First-principles data

wurtzite SiGe (P63mc), (11-20) surface, 5.9 Å film, hydrogen-capped by DFT (PBEsol) => ionization potential 5.1 eV
monoclinic GaAl<sub>5</sub>PSb<sub>3</sub>As<sub>2</sub> (Pm) by DFT (PBE) => calculated band gap 0.5 eV
HfSiC2 (R3m), (11-20) surface, 8.3 Å film by DFT (PBEsol) => electron affinity 3.1 eV
hexagonal Be<sub>2</sub>YN<sub>2</sub>Br (P-6m2), Te-for-Br substitution, 1 of 4 replaced by DFT (PBEsol) (remark: doubtful: the average over energy may be far from the value at the Fermi level itself, and can even change the other way) => density of states within about 0.4 eV of the Fermi level 0.258 states/eV per atom
tetragonal ordered Hf<sub>0.5</sub>Ti<sub>0.5</sub>O<sub>2</sub> (100) (I-4m2), film 7.8 angstroms in thickness by HSEsol => ionization potential 8.0 eV
W2MoCrN4 (Cm), C substituting for N (next to 3 Cr and 3 W), 1 in 12 by optB88-vdW (remark: doubtful: it includes the strain energy of another functional's geometry) => substitution energy 0.8 eV
B2 MgAu (Pm-3m), (110) surface, 9.3 Å film by DFT (PBEsol) => density of states within about 0.2 eV of the Fermi level 0.343 states/eV per atom
cubic PbGe (110) (F-43m), film 18.2 angstroms in thickness by AM05 => calculated band gap 0.0 eV
cubic indium mononitride (110), film 7.1 angstroms in thickness by PET-OMAD-S (machine-learned potential) => surface energy 1.4 J/m2
trigonal Ge<sub>2</sub>SbAuTe<sub>5</sub> (P3m1), Bi-for-Ge substitution (site 1 of 2), 1 of 8 replaced by optB88-vdW => density of states within about 0.4 eV of the Fermi level 0.497 states/eV per atom
galena (PbS) (Fm-3m), (110) surface, 8.5 Å film by DFT (PBEsol) (remark: doubtful: it includes the strain energy of another functional's geometry) => surface energy 0.3 J/m2
cubic W<sub>3</sub>SiC<sub>4</sub> (P-43m) by DFT (PBEsol) => bulk modulus 258 GPa
monoclinic ordered Sn<sub>0.125</sub>Si<sub>0.375</sub>Ge<sub>0.5</sub> (Pm), neutral Ge antisite on the Si site (next to 1 Ge and 3 Si), 32 atoms per supercell by DFT-LDA => calculated gap between filled and empty levels 0.000 eV
tetragonal Al<sub>3</sub>Sb<sub>2</sub>P (I-4m2) by HSE06 hybrid DFT => calculated band gap 1.5 eV
Pt2GeSi (Pmma), (100) surface, 7.3 Å film by DFT (PBEsol) => surface energy 0.9 J/m2
trigonal TaSiC<sub>2</sub> (P3m1), In-for-Ta substitution (site 1 of 4), 1 of 12 replaced by DFT (PBE) (remark: doubtful: it includes the strain energy of another functional's geometry) => substitution energy 1.1 eV
rhombohedral ordered Cd<sub>0.5</sub>Zn<sub>0.5</sub>S<sub>0.5</sub>Se<sub>0.5</sub> (11-20) (R3m), film 12.0 angstroms in thickness by r2SCAN+D3(BJ) => surface energy 0.4 J/m2
Mg4TeSe3 (P-43m), Cl substituting for Se, 1 in 12 by MACE-MPA-0 (machine-learned potential) => substitution energy 0.1 eV
monoclinic ordered PbSe<sub>0.75</sub>Te<sub>0.25</sub> (100) (C2/m), film 21.4 angstroms in thickness by r2SCAN meta-GGA => ionization potential 5.3 eV
monoclinic ordered MoS<sub>0.5</sub>Se<sub>0.5</sub>Te (Cm) by r2SCAN+rVV10 => calculated widest gap near the Fermi level 0.665 eV, calculated gap between filled and empty levels 0.665 eV
trigonal Ta<sub>4</sub>NbVN<sub>6</sub> (P3) by DFT-LDA => density of states within about 0.4 eV of the Fermi level 0.189 states/eV per atom, energy of mixing from Ta5VN6 and Nb5VN6 in the P-6 structure -3.392 meV/atom
monoclinic ordered Zr<sub>0.5</sub>Ti<sub>0.5</sub>Si (010) (P2<sub>1</sub>/m), film 5.6 angstroms in thickness by MACE-MPA-0 (machine-learned potential) => surface energy 1.9 J/m2
triclinic InGa<sub>2</sub>Al<sub>3</sub>As<sub>2</sub>P<sub>4</sub> (P1) by MACE-MPA-0+D3(BJ) (machine-learned potential) => longitudinal speed of sound in a polycrystal 6.062 km/s, transverse speed of sound in a polycrystal 3.221 km/s, elastic Debye temperature 383.2 K
LiNbO3-type manganese metatitanate by HSE06 hybrid DFT (remark: not the ground state) => largest spin moment on one atom 4.543 μB [lab value: ordered moment = 3.9 μB (for Mn, at 2 K, by neutron diffraction)]
monoclinic hafnium(IV) oxide (P2<sub>1</sub>/c) by DFT (PBE) => calculated widest gap near the Fermi level 4.056 eV, calculated gap between filled and empty levels 4.056 eV [lab value: band gap = 6.0 eV (monoclinic, approximate)]
cubic Li<sub>4</sub>ClF<sub>3</sub> (Pm-3m) by MACE-MPA-0 (machine-learned potential) (remark: doubtful: the cell and its end members may not have kept one structure) => energy of mixing from LiF and LiCl in the Fm-3m structure 157.2 meV/atom
cubic FeGa (110) (Pm-3m), film 8.1 angstroms in thickness by r2SCAN meta-GGA => work function 4.6 eV
rhombohedral ordered InGa<sub>0.5</sub>Al<sub>0.5</sub>O<sub>3</sub> (R3) by SevenNet-l3i5 (machine-learned potential) => formation energy -1.9 eV/atom
B32 LiZn, Pb-for-Zn substitution, 1 of 16 replaced by DFT (PBEsol) => density of states within about 0.4 eV of the Fermi level 0.301 states/eV per atom
trigonal CdSiS<sub>3</sub> (P3m1) by PBE+D3(BJ) => lattice constant a 3.461 Å, lattice constant c 9.178 Å, density 4.129 g/cm³, mean distance to the nearest neighbour 2.417 Å, mean spacing of the layers 9.178 Å
tetragonal GeSi<sub>5</sub> (100) (I-4m2), 3.9-Å-thick slab passivated with hydrogen by DFT (PBE) => electron affinity 2.8 eV
tetragonal Au<sub>4</sub>PbGe (I-4m2) by SevenNet-l3i5 (machine-learned potential) (remark: doubtful) => volume 21 Å³/atom